How well do first-principles methods describe C14H8I2 (C2/c)?

Volume: calculated: r2SCAN+rVV10 11.91 Å³/atom | experiment: 12.26 Å³/atom (223 K, diffraction)